{"formula": "ThLi2As2", "sg": "No. 164", "xc": "HSE06+D3", "remark": "without LO-TO splitting", "highest-frequency Γ mode without LO–TO splitting [cm⁻¹]": 398}
{"formula": "KTa2Nb2O6", "sg": "P4/mmm", "xc": "r²SCAN", "net magnetization [μB/atom]": 0.00}
{"formula": "MgBe4S5", "sg": "I-4", "xc": "HSE06", "theoretical bandgap [eV]": 4.24}
{"formula": "Al2Ni3Si4", "sg": "No. 164", "xc": "r²SCAN", "V/N [Å³ per atom]": 13.4}
{"formula": "IrLuSi", "sg": "No. 62", "xc": "PBE", "enthalpy of formation [eV atom⁻¹]": -1.08}
{"formula": "AlF3", "sg": "Fd-3m", "xc": "r²SCAN", "V/N [Å³ per atom]": 14.0, "observed": "AlF3 (R-3c): volume = 10.92 Å³/atom (diffraction)"}
{"formula": "KTlTe3", "sg": "C2/c", "xc": "r2SCAN+rVV10", "enthalpy of formation [eV atom⁻¹]": -0.53}
{"formula": "BiLuLaO2", "sg": "No. 12", "xc": "r2SCAN+rVV10", "crystal density [g/cm3]": 8.79, "E_compound − E_competing phases [meV atom⁻¹]": 31, "cohesive energy per atom [eV atom⁻¹]": 6.34, "total density of states (TDOS) at E_F [per eV per atom]": 0.06}
{"formula": "KNaB2O4", "sg": "R3", "xc": "r²SCAN", "high-frequency dielectric constant": 2.34, "minimum optical vibrational frequency [cm⁻¹]": 68, "highest optical phonon frequency for q → 0 including the nonanalytic term [cm⁻¹]": 1559, "Pekar factor 1/ε_∞ − 1/ε_0": 0.281}
{"formula": "MgKGeP2", "sg": "No. 12", "xc": "r2SCAN+rVV10", "enthalpy of formation [eV atom⁻¹]": -0.52}
{"formula": "Y3GaO6", "sg": "Cmc21", "xc": "r²SCAN", "net magnetization [μB/atom]": 0.00}
{"formula": "PdLaH3", "sg": "No. 221", "xc": "PBEsol", "ω_log [meV]": 19.8, "λ_ep⟨(ħω)²⟩ [meV²]": 833}